DFT results

| Formula | Space group | Functional | Volume [Å³ per atom] | experiment |
|---|---|---|---|---|
| BaGd2NiO5 | Immm | r²SCAN | 14.1 | volume = 14.07 Å³/atom (diffraction) |
| SrCoRuO5 | C2/c | r²SCAN+U | 12.9 | - |
| LaNi | Cmcm | r²SCAN+rVV10 | 22.3 | - |
| ZrCuSn2 | P4/nmm | r²SCAN | 20.1 | - |
| BaAs2O6 | C2/c | r²SCAN | 14.3 | - |
| Sr2YAg5S6 | C2/m | r²SCAN | 22.1 | - |
| Sr2TcO4 | I4/mmm | r²SCAN+rVV10 | 13.8 | - |
| Cs10Mo6N15 | R-3c | r²SCAN | 23.1 | - |
| LaPtGa2 | Cmcm | r²SCAN | 20.9 | - |
| Rh3Pt | I4/mmm | r²SCAN | 14.1 | - |
| HfIrGe | Pnma | r²SCAN | 16.4 | - |
| NbCoB2 | Pnma | r²SCAN | 9.6 | volume = 9.72 Å³/atom (diffraction) |